rev-vdW-DF2 predicts that orthorhombic PtNO$_2$F$_6$ in Cmmm, No. 65 has a volume of 12.9 Å³ per atom.
HSE06 predicts that YCuAl4Ge2 in R-3m has a volume of 18.8 Å³ per atom.
PBEsol+U predicts that rhombohedral NiO in R$\bar{3}$m, No. 166 has a volume of 8.6 Å³ per atom. In the lab, NiO (Fm-3m) shows a volume of 9.11 Å³/atom (diffraction).
r²SCAN predicts that hexagonal Fe$_5$Si in P$\bar{6}$2m, No. 189 (biaxially strained by -0.5% in the (0001) plane) (remark: doubtful) has a volume of 11.6 Å³ per atom.
HISS gives L12 TiIr$_3$ a volume of 14.0 Å³ per atom. Experimentally, TiIr3 (Pm-3m) has a volume of 14.36 Å³/atom (diffraction).
PET-MAD-S 1.6 (machine-learned potential) predicts that BaAg2 in Cmmm has a volume of 29.4 Å³ per atom. As measured, BaAg2 (Imma) has a volume of 27.99 Å³/atom (293 K, diffraction).
MACE-MPA-0+D3(BJ) (machine-learned potential) gives monoclinic SeOCl$_2$ in P2$_1$/m, No. 11 (at 1.5 GPa) (remark: doubtful: it relaxed to a cell whose proportions differ from the given one's by over 8%) a volume of 22.9 Å³ per atom.
GGA-PBEsol predicts that Fe2Ni12GaSn in I4/mmm has a volume of 11.2 Å³ per atom.
optPBE-vdW gives tetragonal ScMnGe in I4/mmm, No. 139 a volume of 16.7 Å³ per atom.
LDA gives monoclinic SiSSe in P2$_1$/c, No. 14 (ε_[001] = -2%, uniaxial) a volume of 23.1 Å³ per atom.
vdW-DF-cx predicts that In2Si in Fm-3m has a volume of 25.4 Å³ per atom.
PET-MAD-S 1.6 (machine-learned potential) predicts that trigonal Li$_2$TcF$_6$ in P$\bar{3}$m1, No. 164 has a volume of 16.6 Å³ per atom.
r²SCAN predicts that orthorhombic Cu$_2$CdSiTe$_4$ in Ama2, No. 40 has a volume of 28.1 Å³ per atom.
r²SCAN gives tetragonal FeIr$_8$ in I4/mmm, No. 139 a volume of 14.0 Å³ per atom.
GGA-PBEsol predicts that orthorhombic CrRhNi$_2$ in F222, No. 22 (biaxially strained by -1.2% in the (001) plane) (remark: doubtful: it relaxed to a cell whose proportions differ from the given one's by over 8%) has a volume of 11.3 Å³ per atom.
WC predicts that LuAu2 in P6/mmm (+1.2% uniaxial strain along [0001]) has a volume of 20.4 Å³ per atom.
r²SCAN gives rhombohedral PdZrF$_6$ in R$\bar{3}$, No. 148 (at 6 GPa) a volume of 12.8 Å³ per atom.
PET-OMAD-S (machine-learned potential) gives rhombohedral Y$_3$ScO$_6$ in R$\bar{3}$, No. 148 a volume of 13.8 Å³ per atom.
PET-OMAD-S (machine-learned potential) gives tetragonal Al$_3$Mo$_2$Cu in P4/mmm, No. 123 (biaxially strained by +1% in the (001) plane) a volume of 14.8 Å³ per atom.
SevenNet-l3i5 (machine-learned potential) predicts that orthorhombic FePtNi$_2$Si$_5$ in Imm2, No. 44 has a volume of 13.7 Å³ per atom.
GGA-PBEsol predicts that hexagonal Nb$_2$Co$_3$Ge in P6$_3$/mmc, No. 194 has a volume of 12.8 Å³ per atom.
r²SCAN predicts that rhombohedral Ga$_2$S$_3$ in R$\bar{3}$c, No. 167 has a volume of 18.2 Å³ per atom. Experiment gives Ga2S3 (Cc) a volume of 21.34 Å³/atom (294 K, diffraction).
r²SCAN gives CaInBr3 in R3m a volume of 37.4 Å³ per atom.
AM05 gives Sc2AsSb in P4/mmm a volume of 22.2 Å³ per atom.